compound; space group; expt.; functional; bulk modulus [GPa]
SnBaTe₂; R-3m, no. 166; -; DFT (r2SCAN); 36
Cd₂CeBa₂As₄; R-3m, no. 166; -; DFT (r2SCAN); 53
Ba2RuC18H18Cl6; P-3; -; r2SCAN+rVV10; 46
BiRbSb; C2/m, no. 12; -; DFT (r2SCAN); 15
Al₂CuNaTe₄; I-42m, no. 121; -; r2SCAN+rVV10; 44
uvarovite (Cr₂Ca₃Si₃O₁₂); -; bulk modulus 162 GPa (300 K, Brillouin scattering); r2SCAN+U; 161
ZnSb₂; I4₁/amd, no. 141; -; DFT (r2SCAN); 48
MnCoRuSb; F-43m; -; DFT (r2SCAN); 187
WO3; P63/m; WO3 (P21/c): bulk modulus 27 GPa; r2SCAN+U; 49
CuLuO₃; P-1, no. 2; -; r2SCAN+U+rVV10; 164
V5SbO15; P4/n; -; r2SCAN+rVV10; 53
Li15Cu9Ti8Ge4O36; P-1; -; r2SCAN+U; 115